Calculated properties

| crystal | space group | case | theory | remark | highest Γ-point phonon frequency [cm⁻¹] | measured |
|---|---|---|---|---|---|---|
| cubic C (carbon) | Fd-3m, No. 227 | -3% [001] uniaxial strain | MACE-MPA-0 (machine-learned potential) | without LO-TO splitting | 1212 | unstrained C (diamond, Fd-3m): highest zone-centre phonon = 1332 cm⁻¹ (single crystal, T2g, Raman) |
| Co3Pt2Cu2 | I4/mmm | - | PET-OMat-S (machine-learned potential) | without LO-TO splitting | 234 | - |
| tetragonal Ba2HfN4Zr | P4mm, No. 99 | - | MACE-MPA-0 (machine-learned potential) | without LO-TO splitting | 683 | - |
| AuPb4 | Ccce | - | MACE-MPA-0 (machine-learned potential) | without LO-TO splitting | 95 | - |
| cubic strontium fluoride | Fm-3m, No. 225 | +2.4% biaxial strain parallel to (110), zero out-of-plane strain | DFT-PBEsol | without LO-TO splitting | 270 | unstrained SrF2 (fluorite, Fm-3m): highest zone-centre phonon = 383 cm⁻¹ (300 K) |
| tetragonal PtTe | P42/mmc, No. 131 | - | DFT-PBEsol | without LO-TO splitting | 217 | PtTe (R-3m): highest zone-centre phonon = 185.1 cm⁻¹ (film, Raman) |
| orthorhombic HfO8Ti2V | Pmmm, No. 47 | - | MACE-MPA-0 (machine-learned potential) | without LO-TO splitting | 783 | - |
| monoclinic NiO6Si2Sr | C2/c, No. 15 | - | PET-OMat-S (machine-learned potential) | without LO-TO splitting | 997 | - |
| NaCl-type rubidium bromide | - | - | DFT-PBE | without LO-TO splitting | 76 | RbBr (Fm-3m): highest zone-centre phonon = 88 cm⁻¹ (film, far-infrared transmission) |
| hexagonal C4Mo2TaW | P-6m2, No. 187 | - | PET-MAD-S 1.6 (machine-learned potential) | without LO-TO splitting | 738 | - |
| rhombohedral Al3LaO6 | R3, No. 146 | - | DFT-PBE | without LO-TO splitting | 724 | - |
| LiHS | Ama2 | - | DFT-PBEsol | without LO-TO splitting | 2529 | - |
| BaSrZr2O6 | Amm2 | - | rigid-ion Morse (force field) | doubtful; without LO-TO splitting | 871 | - |
| cubic CRh3Y | Pm-3m, No. 221 | -1.5% [111] uniaxial strain | r²SCAN+D3(BJ) | without LO-TO splitting | 352 | - |
| tetragonal ZrSiS (zirconium silicon sulfide) | P4/nmm, No. 129 | - | RPBE | without LO-TO splitting | 337 | highest zone-centre phonon = 347 cm⁻¹ (tetragonal PbFCl-type, single crystal, 300 K, Raman spectroscopy) |
| orthorhombic GaInPSb | Pmm2, No. 25 | - | DFT-PBE | without LO-TO splitting | 296 | - |
| cubic As4GaIn3 | P-43m, No. 215 | in the In3GaSb4 lattice | DFT (LDA) | doubtful; without LO-TO splitting | 156 | - |
| zinc-blende ZnS | F-43m | -1.2% biaxial strain in the (001) plane | DFT-PBE | without LO-TO splitting | 267 | unstrained ZnS (F-43m): highest zone-centre phonon = 277 cm⁻¹ (Raman scattering at room temperature) |
| rock-salt scandium nitride | Fm-3m, No. 225 | +1.5% [001] uniaxial strain | optB88-vdW | without LO-TO splitting | 292 | ScN (Fm-3m): highest zone-centre phonon = 340.7 cm⁻¹ (film, spectroscopic ellipsometry) |
| t-hafnium oxide | - | -2% [001] uniaxial strain | DFT-PBE | without LO-TO splitting | 663 | unstrained HfO2 (P21/c): highest zone-centre phonon = 773 cm⁻¹ (Raman scattering) |
| rock-salt cesium chloride | Fm-3m, No. 225 | +2% [110] uniaxial strain | RPBE | without LO-TO splitting | 72 | CsCl (Pm-3m): highest zone-centre phonon = 101 cm⁻¹ (film, far-infrared transmission) |
| tetragonal PbS5Zn4 | I-4m2, No. 119 | - | DFT (LDA) | without LO-TO splitting | 335 | - |
| wurtzite cadmium selenide | P63mc, No. 186 | ε_biax = +0.8% in the (11-20) plane | bond-order (force field) | without LO-TO splitting | 226 | - |
| rhombohedral C5Si4Ti | R3m, No. 160 | - | PET-MAD-S 1.6 (machine-learned potential) | without LO-TO splitting | 891 | - |
| cubic InP (indium phosphide) | Pa-3, No. 205 | - | GFN1-xTB (tight binding) | without LO-TO splitting | 338 | InP (zinc blende, F-43m): highest zone-centre phonon = 302 cm⁻¹ (confocal micro-Raman) |
| orthorhombic HfSiO4 (hafnium silicate) | Cmmm, No. 65 | - | DFT-PBE | without LO-TO splitting | 831 | HfSiO4 (I41/amd): highest zone-centre phonon = 1018 cm⁻¹ (Raman spectroscopy) |
| cubic AlAu | Fd-3m, No. 227 | - | SCAN | without LO-TO splitting | 244 | - |
| cubic Si7Sn | P-43m, No. 215 | - | GFN1-xTB (tight binding) | without LO-TO splitting | 443 | - |
| tetragonal AgLaO4Ti | I4mm, No. 107 | - | SevenNet-l3i5 (machine-learned potential) | without LO-TO splitting | 671 | - |
| trigonal AlBN2 | P3m1, No. 156 | +0.75% shear deformation between [1-100] and [11-20] | DFT-PBE | without LO-TO splitting | 1003 | - |
| trigonal tellurium | P3121, No. 152 | ε_biax = +1.5% in the (10-10) plane | SevenNet-0+D3(BJ) (machine-learned potential) | doubtful; without LO-TO splitting | 121 | unstrained Te (P3221): highest zone-centre phonon = 141 cm⁻¹ (Raman at room temperature) |
| tetragonal Hg2Pt | P4/mmm, No. 123 | +1.5% [110] uniaxial strain | DFT-PBEsol | without LO-TO splitting | 168 | - |